F1 Fe3 Ni1 O5 (Pna21, No. 33); r2SCAN+U; density 5.05 g/cm3; energy above the convex hull of competing phases 43 meV atom⁻¹
Li1 Pu1 Sb1 (P63/mmc, No. 194); GGA-PBE; magnetic moment per atom 1.99 μB/atom
sulvanite-type Cu3TaSe4 (P-43m); r²SCAN; energy to release solid Se 1.01 eV per Se atom; first-stage gravimetric selenium release capacity 23.0 %
lanthanum diiodide (LaI2) (F-43m, No. 216); r2SCAN+rVV10; density 5.29 g/cm3; E_coh per atom 3.98 eV atom⁻¹; total density of states (TDOS) at E_F 0.374 per eV per atom
ZnCo3Fe8O16 (P1); r2SCAN+U; calculated E_g 1.45 eV
Au2 In1 Sc2 (P42/mnm, No. 136); r²SCAN; cell volume per atom 20.2 Å3/atom
Ba1 Li1 Sb1 (F-43m, No. 216); r²SCAN; E_f -0.95 eV atom⁻¹
As2 Cs1 Mn2 Na1 (P4mm, No. 99); r2SCAN+rVV10; calculated E_g 0.63 eV
FeCl3 (Imm2); HSE06+D3; E_f -1.16 eV atom⁻¹ [expt.: FeCl3 (R-3): formation enthalpy = -400 kJ/mol (298 K)]
F8 Hf1 Mn1 (C2/c, No. 15); r2SCAN+rVV10; E_f -3.32 eV atom⁻¹
Au1 Be1 (P213, No. 198); r²SCAN; density 13.29 g/cm3; energy above the convex hull of competing phases -13 meV atom⁻¹; E_coh per atom 3.74 eV atom⁻¹; total density of states (TDOS) at E_F 0.27 per eV per atom
RbKNaAs (F-43m); r²SCAN; density 3.09 g/cm3; energy above the convex hull of competing phases 46 meV atom⁻¹; E_coh per atom 1.83 eV atom⁻¹
C3 Cl2 O3 Ru1 (C2/m, No. 12); r2SCAN+rVV10; magnetic moment per atom 0.00 μB/atom
Gd2Au3Bi3 (Imm2); r²SCAN; density 10.87 g/cm3; energy above the convex hull of competing phases 55 meV atom⁻¹; E_coh per atom 3.74 eV atom⁻¹; total density of states (TDOS) at E_F 0.02 per eV per atom
Ga2 Ni1 Y1 (Cmcm, No. 63); r²SCAN; cell volume per atom 17.1 Å3/atom [expt.: volume = 17.18 Å³/atom (diffraction)]
LiMnPO4·6H2O (R3, No. 146); r2SCAN+U+rVV10; E_f -1.46 eV atom⁻¹
Ge2 Mn1 O6 Zn1 (C2/c, No. 15); r2SCAN+U+rVV10; density 5.24 g/cm3; energy above the convex hull of competing phases 38 meV atom⁻¹
Ag1 Li1 Mn1 Te2 (Fdd2, No. 43); a study of an altermagnet's splitting in HSE06 (with r2SCAN's k-mesh correction) (remark: from a coarse k-mesh); HSE06 mean altermagnetic band splitting 0.049 eV
Ag1 Cl4 Cu3 (I-42m, No. 121); HSEsol; cell volume per atom 20.6 Å3/atom
Mn2 Ni1 P2 Sr1 (P-3m1, No. 164); r²SCAN; density 5.27 g/cm3; E_coh per atom 3.96 eV atom⁻¹; total density of states (TDOS) at E_F 0.50 per eV per atom
Al2 Au2 K1 (I4/mmm, No. 139); GGA-PBE; E_f -0.34 eV atom⁻¹
orthorhombic lanthanum rhodium oxide; DD-r2SCANH with spin-orbit coupling; calculated E_g 1.74 eV [expt.: band gap = 1.35 eV]
Bi1 Zn1 Zr1 (P4/nmm, No. 129); r²SCAN; magnetic moment per atom 0.00 μB/atom
Cl2 Cr1 I2 Rb2 (Cmce, No. 64); r2SCAN+rVV10 (remark: the magnetic order is undecided); maximum local magnetic moment 3.48 Bohr magnetons; J_s 0.20 T; lowest energy among non-FM spin configurations, referenced to FM 0.0 meV per magnetic atom